Calculated properties

Task: estimate the r2SCAN result for CrTaS4 [P-6m2] ((0001) in-plane biaxial strain of +3%).
Answer: density of electronic states g(E) within roughly 0.2 eV on either side of the Fermi level 0.510 states/eV per atom

Task: estimate the PBE+D3(BJ) result for WTaSeTe3 [P3m1].
Answer: density of electronic states g(E) within roughly 0.2 eV on either side of the Fermi level 0.667 states/eV per atom

Q: What does r2SCAN give for NbAl [P4/mmm]?
A: The elastic stiffness c44 is 114.8 GPa.

Task: estimate the PBE result for rock-salt ScN [Fm-3m] (-0.75% biaxial strain in the (001) plane).
Answer: theoretical density 4.327 g/cm^3, average nearest-neighbor distance ⟨dNN⟩ 2.236 angstrom, smallest first-neighbour distance of nitrogen 2.236 angstrom, largest N–ligand distance in the first coordination shell 2.262 angstrom and perpendicular strain ε⊥ along the (001) normal 0.406 %
When unstrained ScN (cubic, Fm-3m) is measured, the density is 4.21 g/cm³ (theoretical (fully dense) density).

Q: What does PBEsol give for Mg6AuSb [Amm2]?
A: The formation energy is -0.20 eV atom⁻¹.

Task: estimate the rev-vdW-DF2 result for Ge2SbGaTe5 [P3m1].
Answer: density of electronic states g(E) within roughly 0.2 eV on either side of the Fermi level 0.279 states/eV per atom

Task: estimate the optB88-vdW result for hexagonal graphite (C) ((0001) in-plane biaxial strain of -2.4%).
Answer: average volume per atom 8.2 Å³ per atom
Experimentally, unstrained C (P63/mmc) has a volume of 8.82 Å³/atom (diffraction).

Q: What does r2SCAN give for Cd4Se3Te [P3m1]?
A: The bulk modulus is 48 GPa.

Task: estimate the PET-OMAD-S (machine-learned potential) result for Cs3Rb2Br2I3 [I4/mmm].
Answer: bulk modulus 10 GPa

Task: estimate the PBEsol result for SbGaAl2N4 [Pm].
Answer: average volume per atom 12.4 Å³ per atom

Task: estimate the SCAN result for Hf2Zr2TiN5 [R-3m].
Answer: average volume per atom 11.3 Å³ per atom

Q: What does GFN1-xTB (tight binding) give for TiPtSe4 [P-3m1] (remark: doubtful: it relaxed to a cell whose proportions differ from the given one's by over 8%)?
A: The density of electronic states g(E) within roughly 0.2 eV on either side of the Fermi level is 0.836 states/eV per atom, the elastic stiffness c11 is 69.06 GPa, the elastic stiffness c12 is 81.44 GPa, the elastic stiffness c13 is 49.95 GPa, the elastic stiffness c33 is 118.0 GPa and the elastic stiffness c44 is -101.0 GPa.

Task: estimate the LDA result for Mg2Sn3S4Se [Imm2].
Answer: formation energy -0.86 eV atom⁻¹

Q: What does PBEsol give for zinc-blende AlP (-0.8% uniaxial strain parallel to [110])?
A: The average volume per atom is 20.4 Å³ per atom.

Task: estimate the PBE result for LiCl [P63mc].
Answer: lattice constant a 3.922 angstrom, c-axis length 6.278 angstrom, theoretical density 1.683 g/cm^3, average nearest-neighbor distance ⟨dNN⟩ 2.385 angstrom, smallest first-neighbour distance of chlorine 2.385 angstrom and largest Cl–ligand distance in the first coordination shell 2.391 angstrom
When LiCl (P63mc) is measured, a = 3.852, c = 6.118 Å (film, 223 K, powder X-ray diffraction). When LiCl (cubic, Fm-3m) is measured, the density is 2.07 g/cm³ (298 K).

Q: What does r2SCAN give for LiPd [Pm-3m] (with the lattice vectors of MgPd)?
A: The density of electronic states g(E) within roughly 0.2 eV on either side of the Fermi level is 0.268 states/eV per atom and the mean magnitude of the group velocity on the Fermi surface is 8.968 10⁵ m/s.

Q: What does LAK give for MgZn2S2Se [P3m1] (+3% biaxial strain in the (0001) plane, other dimensions held)?
A: The calculated minimum direct energy gap is 2.366 eV.

Q: What does LDA give for Te-I?
A: The elastic stiffness c44 is 48.35 GPa, the isotropic Poisson ratio (VRH) is 0.242, the longitudinal wave velocity of the polycrystalline aggregate is 3.311 km s⁻¹, the shear sound speed (polycrystalline) is 1.931 km s⁻¹ and the elastic-constant Debye temperature TD is 200.5 K.
When it is measured, the C44 is 31.2 GPa (trigonal, single crystal), the Poisson's ratio is 0.33 (hexagonal), the longitudinal speed of sound is 2610 m/s, the transverse speed of sound is 1.41 km/s (polycrystal, 98% dense, ultrasonic pulse-echo) and the Debye temperature is 153 K (low temperature limit).

Q: What does PBEsol give for Sr2HfTiO6 [P4/mbm]?
A: The theoretical density is 6.519 g/cm^3, the average nearest-neighbor distance ⟨dNN⟩ is 2.111 angstrom, the lattice constant a is 5.612 angstrom and the c-axis length is 8.048 angstrom.

Task: estimate the PET-OMAD-S (machine-learned potential) result for GaAlSb2 [Cm].
Answer: shear modulus (VRH average) 26.45 GPa, Hill-averaged Young's modulus 68.68 GPa, isotropic Poisson ratio (VRH) 0.298, longitudinal wave velocity of the polycrystalline aggregate 3.857 km s⁻¹, shear sound speed (polycrystalline) 2.068 km s⁻¹ and elastic-constant Debye temperature TD 242.4 K

Task: estimate the rev-vdW-DF2 result for Sc2Ge2S5 [P-3m1].
Answer: calculated band gap Eg 0.91 eV

Task: estimate the PBE result for TiSi [Cmmm] (-2.4% uniaxial strain parallel to [001]).
Answer: largest Ti–ligand distance in the first coordination shell 2.833 angstrom and average strain perpendicular to the loading direction 0.982 %

Q: What does PBE give for HgTe [P3221] ((0001) in-plane biaxial strain of -1%)?
A: The perpendicular strain ε⊥ along the (0001) normal is 0.461 %.

Q: What does PBEsol give for BaSrTi2O6 [I4mm] (+1.5% uniaxial strain parallel to [100])?
A: The lowest zone-center optical phonon frequency (negative if imaginary) is -138.9 1/cm, the average high-frequency dielectric constant is 6.383 and the zero-frequency electronic refractive index (directional average) is 2.526.
In experiments on Ba0.5Sr0.5TiO3 (alloy, Pm-3m), the electronic permittivity is 5.72 (298 K, square of refractive index, film deposited at 40% OMR, refractive index squared). In experiments on Ba0.5Sr0.5TiO3 (alloy, cubic perovskite, Pm-3m), the refractive index is 2.19 (at 850 nm, 298 K, average over 800-900 nm, polycrystalline PLD film on quartz, transmittance).

Task: estimate the PBE+U result for an isolated sheet of MoO3.
Answer: ionization potential 8.47 eV

Task: estimate the PBE result for WC [Cmcm] (remark: doubtful: it includes the strain energy of another functional's geometry).
Answer: formation energy 0.33 eV atom⁻¹
Experiment gives WC (P-6m2) a formation enthalpy of -41 kJ/mol, or -0.212 eV/atom (298 K).

Q: What does PBE+U give for K2NiInF7 [Ima2]?
A: The average volume per atom is 16.0 Å³ per atom.

Task: estimate the PBEsol result for KI [Fm-3m] (at 3 GPa).
Answer: direction-averaged hole mass mh (harmonic mean) 0.772 m_0

Task: estimate the PBE result for Mg3Zn2O5 [R-3m] (-3% biaxial strain in the (0001) plane).
Answer: electron effective mass 0.33 m_0

Task: estimate the PBE result for Ba3HfTi2O9 [Cm].
Answer: direction-averaged hole mass mh (harmonic mean) 1.175 m_0

Task: estimate the r2SCAN result for tetragonal SrBi2Ta2O9 (under an applied pressure of 4 GPa).
Answer: lattice constant a 3.892 angstrom, c-axis length 24.22 angstrom, theoretical density 9.156 g/cm^3, average nearest-neighbor distance ⟨dNN⟩ 2.095 angstrom, smallest first-neighbour distance of bismuth 2.292 angstrom and largest Bi–ligand distance in the first coordination shell 2.292 angstrom
In experiments on SrBi2Ta2O9 (orthorhombic layered perovskite, Cmc21) at ambient pressure, the density is 8.785 g/cm³ (theoretical density from lattice constants). In experiments on SrBi2Ta2O9 (I4/mmm) at ambient pressure, a = 3.927, c = 25.142 Å (diffraction).

Q: What does WC give for Ta2Si3C5 [P3m1] (+1.5% uniaxial strain parallel to [0001])?
A: The density of electronic states g(E) within roughly 0.2 eV on either side of the Fermi level is 0.240 states/eV per atom.